First-principles data

CuRh3 (space group I4/mmm) was studied in r2SCAN, where its calculated density equals 11.67 g/cm3, its average distance from each atom to its closest neighbor equals 2.648 Å, its lattice parameter along the a axis equals 3.745 Å, its c equals 7.551 Å and its mean Cu-site bond distance (CN = 12) equals 2.655 Å.
As measured, SiSe2 (Ibam) has a density of 3.65 g/cm³. silicon(IV) selenide (space group P42/mnm, #136) was studied in r2SCAN, where its calculated density equals 4.665 g/cm3, its average distance from each atom to its closest neighbor equals 2.379 Å, its lattice parameter along the a axis equals 6.152 Å, its c equals 3.499 Å and its mean Se-site bond distance (CN = 3) equals 2.499 Å.
Within r2SCAN, InBPAs (space group P3m1, #156) is found to have a calculated density of 4.950 g/cm3, an average distance from each atom to its closest neighbor of 2.157 Å, a lattice parameter along the a axis of 3.743 Å, a c of 6.400 Å and a mean B-site bond distance (CN = 4) of 2.186 Å.
RbNaGe2H6 (space group Pm) was studied in r2SCAN, where its calculated density equals 2.479 g/cm3, its average distance from each atom to its closest neighbor equals 1.804 Å, its lattice parameter along the a axis equals 5.015 Å, its b-axis length equals 5.470 Å, its c equals 6.628 Å and its conventional unit cell angle β equals 106.9 degrees.
Within r2SCAN, Li2Al2SSe3 (space group C2, #5) is found to have a calculated density of 3.135 g/cm3, an average distance from each atom to its closest neighbor of 2.362 Å, a lattice parameter along the a axis of 12.02 Å, a b-axis length of 5.826 Å, a c of 5.768 Å and a conventional unit cell angle β of 118.0 degrees.
TiPd5Zn (space group P4/mmm, #123) was studied in r2SCAN, where its calculated density equals 9.905 g/cm3, its average distance from each atom to its closest neighbor equals 2.586 Å, its lattice parameter along the a axis equals 3.964 Å, its c equals 6.886 Å and its mean Ti-site bond distance (CN = 12) equals 2.750 Å.
When NbC (B1, Fm-3m) is measured, the density is 7.798 g/cm³ (X-ray density). niobium(IV) carbide (space group Pm-3m, #221) was studied in r2SCAN, where its calculated density equals 6.255 g/cm3, its average distance from each atom to its closest neighbor equals 2.186 Å, its lattice parameter along the a axis equals 4.372 Å and its mean C-site bond distance (CN = 4) equals 2.186 Å.
Y4AgAu3Te2 (space group Imm2) was studied in PBEsol, where its calculated density equals 8.468 g/cm3, its average distance from each atom to its closest neighbor equals 2.916 Å, its lattice parameter along the a axis equals 4.555 Å, its b-axis length equals 14.34 Å, its c equals 7.865 Å and its average nearest-neighbor distance around Ag (CN = 3) equals 2.600 Å.
Within r2SCAN, BaYPt2 (space group Amm2) is found to have a calculated density of 9.639 g/cm3, an average distance from each atom to its closest neighbor of 2.932 Å, a lattice parameter along the a axis of 4.387 Å, a b-axis length of 3.974 Å, a c of 12.18 Å and a mean Ba-site bond distance (CN = 7) of 3.269 Å.
Within r2SCAN, SnPbGe2Si2 (space group P-1, #2) is found to have a calculated density of 5.566 g/cm3, an average distance from each atom to its closest neighbor of 2.487 Å, a lattice parameter along the a axis of 7.248 Å, a b-axis length of 7.298 Å, a c of 7.304 Å and an average nearest-neighbor distance around Sn (CN = 4) of 2.687 Å.
FrSr2F5 (space group I4/mmm, #139) was studied in r2SCAN, where its calculated density equals 5.037 g/cm3, its average distance from each atom to its closest neighbor equals 2.483 Å, its lattice parameter along the a axis equals 4.735 Å, its c equals 14.51 Å and its mean Sr-site bond distance (CN = 5) equals 2.374 Å.
In the lab, MoAl4 (Cm) shows a density of 4.287 g/cm³ (X-ray). MoAl4 (space group R-3m, #166) was studied in r2SCAN, where its calculated density equals 4.277 g/cm3, its average distance from each atom to its closest neighbor equals 2.778 Å, its lattice parameter along the a axis equals 2.812 Å, its c equals 34.68 Å and its mean Mo-site bond distance (CN = 12) equals 2.783 Å.
YCuTeS (space group Cm) was studied in PBEsol, where its calculated density equals 5.620 g/cm3, its average distance from each atom to its closest neighbor equals 2.471 Å, its lattice parameter along the a axis equals 14.68 Å, its b-axis length equals 4.034 Å, its c equals 7.084 Å and its conventional unit cell angle β equals 118.4 degrees.
In the lab, FeCo2In (Fm-3m) shows a = 5.716 Å (diffraction). Heusler FeCo2In (space group Fm-3m) was studied in r2SCAN, where its calculated density equals 9.134 g/cm3, its average distance from each atom to its closest neighbor equals 2.573 Å, its lattice parameter along the a axis equals 5.942 Å and its mean Fe-site bond distance (CN = 8) equals 2.573 Å.
Within r²SCAN+D3(BJ), NbSnS2Se2 (space group P-6m2, #187) is found to have a calculated density of 5.427 g/cm3, an average distance from each atom to its closest neighbor of 2.606 Å, a lattice parameter along the a axis of 3.525 Å, a c of 12.33 Å and a mean Nb-site bond distance (CN = 6) of 2.524 Å.
Fe2CoGe (space group P4/mmm, #123) was studied in PBEsol, where its calculated density equals 8.924 g/cm3, its average distance from each atom to its closest neighbor equals 2.459 Å, its lattice parameter along the a axis equals 3.477 Å, its c equals 3.743 Å and its mean Co-site bond distance (CN = 8) equals 2.507 Å.